At the PET-OMat-S (machine-learned potential) level, Ba2CaMg6Sb6 in P-31m shows a compression modulus of 37 GPa.

At the PET-MAD-S 1.6 (machine-learned potential) level, BiNbO4 (bismuth niobate) in C2/c shows a G_VRH of 48.01 GPa, an E_VRH of 126.8 GPa, a Voigt-Reuss-Hill Poisson ratio ν_VRH of 0.320, a polycrystalline longitudinal sound velocity of 4.859 km s⁻¹, an aggregate shear-wave velocity V_S of 2.498 km s⁻¹ and an elastic Debye temperature θ_D of 352.8 K.

According to r2SCAN meta-GGA, CsNaSeF6 in P312 ((0001) plane strained biaxially by +1%) has a perpendicular strain ε_⊥ along the (0001) normal of -1.079 %.

According to PET-OMat-S (machine-learned potential), BaYAg4 in C2/m has a cell volume per atom of 26 Å³/atom.

At the MACE-MPA-0 (machine-learned potential) level, Li2LaInO4 in I-42m (remark: without LO-TO splitting) shows a top zone-centre optical mode of 508 cm⁻¹.

According to DFT (PBEsol), Mg2Cd2SSe3 in P3m1 (+2% biaxial strain parallel to (11-20), zero out-of-plane strain) has an elastic strain energy of 7.192 meV/atom and a direction-averaged in-plane stress σ_ip (positive for tension) of 2.115 GPa.

At the SCAN+rVV10 level, SiC in Cmmm (-0.8% biaxial strain in the (001) plane) shows a cell volume per atom of 14 Å³/atom. When unstrained SiC (R3m) is measured, the volume is 10.35 Å³/atom (diffraction).

At the DFT (PBEsol) level, Zr2ZnGa3 in R-3m shows a bulk resistivity at room temperature of 32 μΩ·cm.

According to PET-OMat-S (machine-learned potential), Ag3SbO4 in P-43n (+2% uniaxial strain along [110]) (remark: without LO-TO splitting) has a top zone-centre optical mode of 647 cm⁻¹.

According to r2SCAN+rVV10, CaBi2O6 in P-31m has an average electron effective mass of 0.37 m0.

At the DFT-LDA level, Heusler Co2MnSb in Fm-3m (P = 6 GPa) shows a cell volume per atom of 12 Å³/atom.

At the revM06 level, MgHgS2 in P-4m2 shows a cell volume per atom of 24 Å³/atom.

At the r2SCAN meta-GGA level, B2NP in P-4m2 (-2% uniaxial strain parallel to [001]) shows a calculated minimum vertical band gap of 0.624 eV.

At the DFT (PBEsol) level, MgCdZnO3 in P-3m1 (-2% uniaxial strain parallel to [0001]) (remark: doubtful) shows a mean electronic dielectric constant ε_∞ of 5.043 and a direction-averaged n(0) of 2.245.

According to DFT (PBEsol), AgPS in Pnma ((001) plane strained biaxially by +2.4%) has a cell volume per atom of 20 Å³/atom.

According to vdW-DF2, Sn2Cd2STe2Se in Pm has a mean density of states in a window of roughly ±0.2 eV centred on E_F of 0.203 states/eV per atom.

At the r2SCAN+D3(BJ) level, Rb2Au2SeS in Amm2 shows a mean electronic dielectric constant ε_∞ of 4.425 and a direction-averaged n(0) of 2.103.

According to DFT (PBEsol), GdPdSb in F-43m has a wavenumber of the lowest-lying optical phonon at the Brillouin zone centre (negative if imaginary) of 141.8 cm⁻¹.

At the DFT (PBEsol) level, BaSrCa2O2S2 in P3m1 (same cell size and shape as BaSrCd2O2S2) (remark: without LO-TO splitting) shows a top zone-centre optical mode of 586 cm⁻¹.

According to PET-OMAD-S (machine-learned potential), AgAuHgSiSeTe3 in P1 has a compression modulus of 29 GPa.

According to HSE06 hybrid DFT, ZrGa2Ge in I4/mmm has a mean density of states in a window of roughly ±0.2 eV centred on E_F of 0.451 states/eV per atom and a mean carrier speed at the Fermi energy of 5.850 10⁵ m/s.

According to r2SCAN meta-GGA, Hg4S2SeTe in Cm has a G_VRH of 12.09 GPa, an E_VRH of 33.33 GPa, a Voigt-Reuss-Hill Poisson ratio ν_VRH of 0.379, a polycrystalline longitudinal sound velocity of 2.841 km s⁻¹, an aggregate shear-wave velocity V_S of 1.256 km s⁻¹ and an elastic Debye temperature θ_D of 137.3 K.

According to HSE06+D3(BJ), HgHCl in P1 has a cell volume per atom of 23 Å³/atom.

At the r2SCAN meta-GGA level, In4AlP5 in I-4 shows an average electron effective mass of 0.11 m0.